Computed values

When CdPb2Se3 in P-3m1 is calculated with SevenNet-l3i5 (machine-learned potential), the lowest optical phonon at the zone centre (negative if imaginary) is 37.60 cm⁻¹.
We ran PBEsol on CaAgGa2Ge in I4mm and found that its volume is 19.9 Å³ per atom.
When Li₂AgBiBr₆ in R3 (+3% biaxial strain parallel to (0001)) is calculated with r2SCAN+D3(BJ), the computed smallest direct gap is 3.177 eV.
We ran optB88-vdW on B₃Sb₂P in Cmc2₁ and found that its volume is 16.1 Å³ per atom.
We ran MACE-MPA-0 (machine-learned potential) on cubic perovskite BaSiO₃ and found that its bulk modulus is 180 GPa.
When Sc3CoIn2 in P4/mmm (+1.2% biaxial strain in the (110) plane) is calculated with PBEsol, the density of states within about 0.2 eV of the Fermi level is 0.554 states/eV per atom, the largest spin moment on one atom is 0.837 μB, the energy relative to the unstrained cell is 2.845 meV/atom and the mean in-plane stress, positive in tension is 1.798 GPa.
When B₃AlP₂Sb₂ in P3m1 is calculated with r2SCAN (remark: doubtful: the gap is so narrow that the bands may be inverted), the hole mass (harmonic mean over directions) is 0.303 m_e.
When Au₂P₂Se₃S in P1 is calculated with HSE06+D3(BJ), the lowest optical phonon at the zone centre (negative if imaginary) is 50.71 cm⁻¹.
When Sr₆S₅Se in C2/m (+1.5% biaxial strain parallel to (001)) is calculated with DSH, the computed smallest direct gap is 4.686 eV.
We ran LDA on MgIn2Cl4 in C2/m and found that its hole mass (harmonic mean over directions) is 1.200 m_e.
We ran r2SCAN on Ga in Cmcm (at a pressure of 12 GPa) and found that its volume is 15.7 Å³ per atom. When Ga (Cmcm) at ambient pressure is measured, the volume is 18.68 Å³/atom (257 K, diffraction).
We ran r2SCAN on WInO4 in P21/c (-3.6% uniaxial strain along [100]) (remark: without LO-TO splitting) and found that its highest zone-center phonon frequency is 753 cm⁻¹.